With HSE06, we obtain for ordered Cd0.6Hg0.4S0.2Se0.8 [R3m, no. 160] a theoretical smallest valence-to-conduction band gap at the same k-point of 0.564 eV and a mh* (harmonic average over directions) of 0.167 m₀. Calculations on PdNi2Sn [P4/mmm, no. 123] with PET-OMat-S (machine-learned potential) yield a GH of 63.31 GPa, an E_Hill of 167.6 GPa, a single-crystal elastic constant C11 of 226.1 GPa, a single-crystal elastic constant C12 of 121.4 GPa, a single-crystal elastic constant C13 of 130.8 GPa and a single-crystal elastic constant C33 of 205.3 GPa. In experiments on unstrained BaRuO3 (9-layer polytype, R-3m), a = 5.737, c = 21.593 Å (single crystal, 90 K, single-crystal X-ray diffraction). With r2SCAN, we obtain for nine-layer rhombohedral BaRuO3 (under uniaxial strain of +1.6% in the [0001] direction) a lattice constant a of 5.727 Å, a c of 21.90 Å, a density ρ of 6.880 g/cm3, a mean nearest-neighbour distance of 2.167 Å, a shortest Ru nearest-neighbour distance of 1.987 Å and a longest Ru–neighbour distance in the first coordination sphere of 2.006 Å. With vdW-DF-cx, we obtain for CaLaAuZn [F-43m] an E_form of -0.56 eV atom⁻¹. With PBEsol, we obtain for FeGa2 [Fm-3m, no. 225] (remark: not the ground state; doubtful) an E_form of 0.04 eV atom⁻¹. Calculations on Sc2ZnIn [Fm-3m, no. 225] with AM05 (remark: without LO-TO splitting) yield a top zone-centre optical mode of 218 1/cm. With HSE06, we obtain for Sr2Au3Ge [R-3m, no. 166] (+0.75% isotropic strain within the (0001) plane) (remark: without LO-TO splitting) a top zone-centre optical mode of 141 1/cm. Calculations on CaCu4As2 [R-3m, no. 166] with r2SCAN+SOC yield a V/N of 15.9 Å^3/atom. With LDA, we obtain for TiW [Pmm2, no. 25] a V/N of 15.6 Å^3/atom. Calculations on In5AlSb6 [R3, no. 146] with r2SCAN yield a V/N of 34.1 Å^3/atom. Calculations on WGeSi [P4/mmm, no. 123] with PET-OMat-S (machine-learned potential) yield a V/N of 14.5 Å^3/atom. With r2SCAN, we obtain for tetragonal FeSi2 (under uniaxial strain of -1% in the [001] direction) a lowest optical-branch frequency at the BZ center (negative for an imaginary mode) of 241.3 1/cm.